PBE gives orthorhombic Nb4B3C (No. 63) a density of 7.50 g/cm³, a cohesive energy of 7.55 eV/atom and a states at Fermi level of 0.38 per eV per atom. r²SCAN+rVV10 gives RbAuSi4As4 (P2/m) a volume of 25 Å³/atom. HSE06 predicts that tetragonal Ca2BeN2 (No. 139) has a calculated least direct gap of 2.08 eV. r²SCAN+rVV10 predicts that K3O(NO3) (R3m) has a formation energy of -1.1 eV/atom. r²SCAN+rVV10 predicts that monoclinic Ba(OH)F·H2O (No. 6) (no spin) has a density of 4.56 g/cm³ and a cohesive energy of 4.30 eV/atom. HSEsol predicts that orthorhombic CsGeCl3 (No. 36) has a volume of 34 Å³/atom. PBE predicts that orthorhombic InAlO3 (No. 62) has a bulk modulus of 192 GPa. PBEsol+DMFT at 600 K, paramagnetic predicts that Sr2Ag(PO4)2 (C2/m) (double counting: following, kelvin: 600) has a paramagnet's gap by DMFT of 1.9 eV, a paramagnet's largest lasting local moment along one axis by DMFT of 0.7 μB and a largest instantaneous local moment along one axis by DMFT of 0.87 μB. r2SCAN predicts that B2 RhGa has a volume of 14 Å³/atom. In the lab, it shows a volume of 13.55 Å³/atom (diffraction). r²SCAN+U fit to orders predicts that orthorhombic Sr2Fe2O5 (No. 46) has a magnon bandwidth by the fit to orders of 106 meV, a Curie-Weiss temperature by the fit to orders of -1003 K, a magnon speed by the fit to orders of 31.4 km/s and a mean-field Néel temperature by the fit to orders of 917 K. r2SCAN predicts that hexagonal Ba2Sr(O2)3 (No. 189) has a density of 4.51 g/cm³, an energy above competing phases of 84 meV/atom and a cohesive energy of 4.55 eV/atom. r²SCAN+rVV10 predicts that orthorhombic Au2ReBr2Cl4 (No. 18) has a magnetic moment of 0.0 μB/atom.